Crystal	Space group	Case	Theory	Remark	Result	experiment
GeSi2O6	C2	+2.4% uniaxial strain along [100], other dimensions held	GGA-PBE	doubtful	direction-averaged hole mass m<sub>h</sub> (harmonic mean) 3.266 m_0	-
FeMn<sub>3</sub>Si<sub>4</sub>	R3	-	SevenNet-l3i5 (machine-learned potential)	-	cell volume per atom 11.4 A^3/atom	-
Sr<sub>3</sub>AsBi	Pm-3m	at 3 GPa	r²SCAN+SOC	-	cell volume per atom 37.0 A^3/atom	-
SnSi3	P3m1	at 3 GPa	PET-OMat-S (machine-learned potential)	-	cell volume per atom 23.0 A^3/atom	-
ordered AlSe<sub>0.5</sub>S<sub>0.5</sub>	P-6m2	(0001)-plane biaxial strain: +1.6%, cell clamped out of plane	PET-OMat-S+D3(BJ) (machine-learned potential)	-	lowest ω<sub>opt</sub>(Γ) (< 0 if imaginary) 21.26 cm⁻¹	-
AgTlSe<sub>2</sub>	P3m1	-	WC	doubtful: it includes the strain energy of another functional's geometry	formation energy from the elements -0.11 eV/atom	-
PdSn<sub>4</sub>	Ccce	-	GGA-PBEsol	-	cell volume per atom 23.6 A^3/atom	volume = 23.55 Å³/atom (diffraction)
Cd2PbSe3	I-4m2	-	GGA-PBEsol	doubtful	direction-averaged hole mass m<sub>h</sub> (harmonic mean) 0.390 m_0	-
Pr<sub>3</sub>CoNi	Pnnm	-	GGA-PBE	-	formation energy from the elements -0.13 eV/atom	-
ordered In₀.₂₅Ga₀.₂₅Al₀.₅Sb	No. 115	-2% uniaxial strain along [110]	PBE+D3(BJ)	-	theoretical E<sub>g</sub>^dir 0.264 eV	-
LiPdSi<sub>2</sub>	Cmcm	-	SCAN	-	density of states within about 0.2 eV of the Fermi energy 0.393 states/eV per atom	-
ordered Hf<sub>0.75</sub>Ti<sub>0.25</sub>O<sub>2</sub>	P-4m2	in the Hf<sub>3</sub>ZrO<sub>8</sub> lattice	GGA-PBEsol	-	theoretical energy gap 2.15 eV	-